DFT results

Within MACE-MPA-0 (machine-learned potential), Ag2CuAl4 (R3m) is found to have a bulk modulus K of 87 GPa.

monoclinic AlTeS (P2_1/c) (+4.5% [010]/[001] shear strain) was studied in BEEF-vdW, where its DOS near EF (about ±0.4 eV) equals 0.210 states/eV per atom.

tetragonal CdAt2 (I-42d) was studied in HISS, where its bulk modulus K equals 6 GPa.

orthorhombic intermetallic HfRh (Pmma) was studied in PET-OMAD-S (machine-learned potential) (remark: doubtful: it relaxed to a cell whose proportions differ from the given one's by over 8%), where its E_form equals -0.84 eV/atom. In experiments on HfRh (Pm-3m), the formation enthalpy is -192 kJ/mol (give or take 0.023).